First-principles data

Crystal & Symmetry & System & measured & Theory & Remark & Result \\
\hline
ordered In₀.₅GaAl₀.₅O₃ & #8 & +2% biaxial strain in the (010) plane & - & HSE06@PBE & - & calculated smallest direct gap 3.478 eV \\
Sr₂TiRuO₆ & #123 & +3% biaxial strain in the (001) plane & - & LDA & - & near-Fermi-level density of states (DOS, window half-width ≈ 0.2 eV) 0.337 states/eV per atom \\
GeSi3 & Pmn21 & +1.5% biaxial strain in the (001) plane & - & GW (G0W0@PBE) & doubtful: the step to a band edge, which was taken from another method's bands, may not hold here & calculated band gap 0.73 eV \\
perovskite CdSnO₃ & - & - & - & MACE-MPA-0 (machine-learned potential) & - & relative total energy (Cm phase taken as zero) -97.12 meV atom⁻¹ \\
MgCu2-type LaAl₂ & - & - & C11 = 144 GPa & vdW-DF-cx & - & near-Fermi-level density of states (DOS, window half-width ≈ 0.2 eV) 0.639 states/eV per atom; polycrystalline shear modulus in the Voigt-Reuss-Hill approximation 47.55 GPa; modulus of elasticity (Hill average) 116.6 GPa; elastic tensor component C11 145.4 GPa; elastic tensor component C12 33.78 GPa; elastic tensor component C44 42.72 GPa \\
Al₂SbBi & #160 & - & - & PBEsol & - & cell volume per atom 30.5 A^3/atom \\
vacancy-ordered double perovskite Rb₂SnCl₆ & - & - & formation enthalpy = -1529 kJ/mol (powder, 298 K, solution calorimetry) & SevenNet-l3i5+D3(BJ) (machine-learned potential) & - & formation energy -1.66 eV per atom \\
Fe & #139 & +0.8% biaxial strain in the (001) plane & unstrained Fe (Im-3m): volume = 11.73 Å³/atom (diffraction) & PBE & - & cell volume per atom 10.9 A^3/atom \\
InTe & #216 & - & - & LDA & - & near-Fermi-level density of states (DOS, window half-width ≈ 0.2 eV) 0.803 states/eV per atom; ⟨v_F⟩ 4.187 10⁵ m/s; relative total energy (I4/mcm phase taken as zero) 263.5 meV atom⁻¹ \\
TiSTe & - & nanosheet, +1% biaxial strain in its plane & - & SevenNet-l3i5 (machine-learned potential) & - & lowest zone-center optical phonon frequency (negative if imaginary) 91.38 cm⁻¹ \\
ordered InGa₀.₅Al₀.₅O₃ & #146 & - & - & PBEsol & - & formation energy -2.05 eV per atom \\
Pb₂CGe & #160 & on the lattice of Sn2CGe & - & rSCAN & - & near-Fermi-level density of states (DOS, window half-width ≈ 0.2 eV) 0.196 states/eV per atom; ⟨v_F⟩ 5.690 10⁵ m/s \\
Mo₃RuPt₂Si₃ & #156 & - & - & PBE & - & cell volume per atom 16.9 A^3/atom \\
Hg₄Cr₂As₃I₃ & #6 & - & - & PBEsol & - & calculated band gap 0.00 eV \\
TaN & #194 & - & - & PET-OMat-S (machine-learned potential) & - & elastic tensor component C44 188.2 GPa; Voigt-Reuss-Hill Poisson ratio ν_VRH 0.284; polycrystalline P-wave velocity 6.247 km/s; aggregate shear-wave velocity V_S 3.434 km/s; θ_D from elastic constants 516.3 K \\
WPb₂ & #180 & - & - & PBEsol & - & cell volume per atom 21.7 A^3/atom \\
Sb4STe5 & Pm & - & - & PBE0 & - & calculated band gap 0.91 eV \\
Co₂NiPt & #139 & on the lattice of Co2NiCu & - & AM05 & - & near-Fermi-level density of states (DOS, window half-width ≈ 0.2 eV) 1.040 states/eV per atom; ⟨v_F⟩ 3.243 10⁵ m/s; spin polarization near the Fermi level -53.93 %; largest atomic spin magnetic moment 1.560 Bohr magnetons \\
Bi & #129 & at 4.5 GPa & Bi (rhombohedral (A7), R-3m) at ambient pressure: highest zone-centre phonon = 98 cm⁻¹ (Raman) & LDA & without LO-TO splitting & top zone-centre optical mode 82 cm⁻¹ \\
Fe₃Ge & #221 & - & - & LDA & - & formation energy -0.13 eV per atom \\
ordered In₀.₅Ga₀.₅As₀.₅P₀.₅ & #8 & - & - & MACE-MPA-0 (machine-learned potential) & - & cell volume per atom 25.2 A^3/atom \\
ZrTiSe4 & P2/m & +2.4% biaxial strain in the (100) plane, other dimensions held & - & PBE+D3(BJ) & - & near-Fermi-level density of states (DOS, window half-width ≈ 0.2 eV) 0.178 states/eV per atom; E_strain 9.921 meV atom⁻¹; average in-plane stress (tensile positive) 2.949 GPa \\
ZnSiO₃ & #44 & started as Cm & ZnSiO3 (amorphous): refractive index = 1.65 (at 589 nm) & PBEsol & - & lowest zone-center optical phonon frequency (negative if imaginary) 106.3 cm⁻¹; orientationally averaged electronic relative permittivity ε_r,∞ 4.113; directionally averaged long-wavelength refractive index 2.028 \\
InS & - & sheet, +1.5% biaxial strain in its plane & - & PBEsol+D3 & - & E_strain 3.490 meV atom⁻¹; avg. in-plane σ_2D (tension > 0) 1.121 N/m \\